First-principles data

Ca3Ga3Si2SbO14 [P321] | hybrid DFT (HSE06) | lattice constant a: 8.130 Å | lattice constant c: 4.998 Å | density: 4.245 g/cm³ | mean distance to the nearest neighbour: 1.820 Å | shortest distance from Ga to its first shell of neighbours: 1.833 Å | longest distance from Ga to its first shell of neighbours: 1.858 Å
Ga4N3F3 [Cm] | DFT (r2SCAN) | lattice constant a: 12.46 Å | lattice constant b: 3.192 Å | lattice constant c: 5.692 Å | density: 5.629 g/cm³ | mean distance to the nearest neighbour: 1.928 Å | β of the conventional cell: 99.88 °
Heusler TiCu2Al, (111) in-plane biaxial strain of -1.2% | DFT (r2SCAN) | lattice constant a: 5.949 Å | density: 6.374 g/cm³ | mean distance to the nearest neighbour: 2.563 Å | shortest distance from Ti to its first shell of neighbours: 2.569 Å | longest distance from Ti to its first shell of neighbours: 2.598 Å | strain normal to the (111) plane: 0.659 % [measured: unstrained TiCu2Al (Fm-3m): a = 6.024 Å (diffraction)]
NaRhF6 [R-3], (0001) in-plane biaxial strain of -0.5% | DFT (r2SCAN) (remark: doubtful: the cell may not be fully relaxed) | lattice constant a: 5.061 Å | density: 3.659 g/cm³ [measured: unstrained NaRhF6 (R-3): a = 5.24, c = 14.62 Å (powder XRD)]
CO2 [Pnma] | r²SCAN+D3(BJ) (remark: doubtful) | lattice constant a: 9.054 Å | lattice constant b: 5.091 Å
CaPbCu4O6 [P2_1/m] | DFT (r2SCAN) (remark: doubtful: the k-mesh, or the interpolation on it, may be too coarse) | lattice constant a: 3.775 Å
MoReS4, 2D sheet | DFT (r2SCAN) | lattice constant a: 3.162 Å | lattice constant b: 5.568 Å | mean distance to the nearest neighbour: 2.386 Å | height between the outermost atoms: 3.205 Å | shortest distance from S to its first shell of neighbours: 2.370 Å | longest distance from S to its first shell of neighbours: 2.457 Å
Ti4SnC2Se [P-6m2] | DFT (r2SCAN) | lattice constant a: 3.218 Å | lattice constant c: 12.68 Å | density: 6.030 g/cm³ | mean distance to the nearest neighbour: 2.314 Å | shortest distance from Sn to its first shell of neighbours: 2.967 Å | longest distance from Sn to its first shell of neighbours: 3.218 Å